Computed values

ZrAs2O6F2 [P-3m1], at 8 GPa / rVV10 / V/N: 12.1 Å³/atom
chalcopyrite AgInS2 / PET-MAD-S 1.6 (machine-learned potential) / V/N: 24.6 Å³/atom [lab value: volume = 24.16 Å³/atom (diffraction)]
calcium nickel fluoride (CaNiF6) [R-3] / r²SCAN+rVV10 / V/N: 12.3 Å³/atom
Mo-Ru-Hg compound MoRuHg [I4mm] / PBEsol / V/N: 16.3 Å³/atom
Mg2ZnCdSn2O8 [Imm2] / r2SCAN / V/N: 12.1 Å³/atom
CuAsS [P-3m1] / r2SCAN / V/N: 19.2 Å³/atom [lab value: CuAsS (Pnma): volume = 19.35 Å³/atom (298 K, diffraction)]
SrGe2S3 [P-3m1] / optB88-vdW / V/N: 23.1 Å³/atom
SrYAl4 [I-4m2] / MS-B86bl / V/N: 25.2 Å³/atom
Ti-Mo compound TiMo6 [R-3m] / HSE12s / V/N: 15.3 Å³/atom
barium calcium nitride (BaCaN4) [C2], ε_biax = -1% in the (001) plane / HSE06 / V/N: 15.5 Å³/atom
Na2HgS2 [I4/mmm] / N12 / V/N: 25.6 Å³/atom
wurtzite BP / GAM / V/N: 11.5 Å³/atom [lab value: BP (F-43m): volume = 11.77 Å³/atom (diffraction)]
VFe4AlSi2 [R-3m] / HISS / V/N: 10.3 Å³/atom
Fe-Pd-Cu compound FePd2Cu [P4/mmm], -0.75% axial strain in the [001] direction / PBEsol / V/N: 13.1 Å³/atom
strontium oxide (SrO) [P63/mmc], wurtzite starting geometry / MACE-MPA-0 (machine-learned potential) / V/N: 21.1 Å³/atom [lab value: SrO (Fm-3m): volume = 17.18 Å³/atom (diffraction)]
Ga4AlN4Sb [Imm2] / HSE06 / V/N: 13.5 Å³/atom
Ti5NbCN5 [P3m1] / SevenNet-0 (machine-learned potential) / V/N: 9.9 Å³/atom
GeSi8C [R3m] / r²SCAN+SOC / V/N: 18.4 Å³/atom
yttrium scandium aluminum nitride (YSc5AlN7) [R3m], -2% axial strain in the [1-100] direction / r²SCANh / V/N: 11.2 Å³/atom
lithium silver oxide (LiAgO) [Cmmm] / HSE06 / V/N: 12.2 Å³/atom
In2Ga2S3Se [Cm], ε_biax = +2% in the (100) plane / SevenNet-0+D3(BJ) (machine-learned potential) / V/N: 25.5 Å³/atom
Ba2ScSnO6 [Fm-3m] / LDA / V/N: 13.7 Å³/atom
GaWCN [P3m1] / r2SCAN / V/N: 12.2 Å³/atom
Cu2HgSnTe4 [I-42m] / r2SCAN / V/N: 30.3 Å³/atom
wurtzite AlN, ε_biax = -2.4% in the (11-20) plane / MEAM (force field) / V/N: 10.3 Å³/atom [lab value: unstrained AlN (P63mc): volume = 10.43 Å³/atom (diffraction)]
barium scandium oxide (Ba3Sc4O9) [R-3m] / LDA / V/N: 13.7 Å³/atom
indium aluminum nitride (InAlN2) [P3m1], at 5 GPa / HSE06 / V/N: 12.5 Å³/atom
Sc4Se4TeS [C2/m] / r2SCAN / V/N: 25.1 Å³/atom
scandium titanium nitride (ScTi2N3) [P-3m1] / PET-MAD-S 1.6 (machine-learned potential) / V/N: 10.1 Å³/atom
RbAgH2I4 [I222] / r²SCAN+D4 / V/N: 33.7 Å³/atom
GeSi3 [P-4m2], at 3 GPa / GFN1-xTB (tight binding) / V/N: 21.8 Å³/atom
Li2HgI4 [P-42m] / LDA / V/N: 33.2 Å³/atom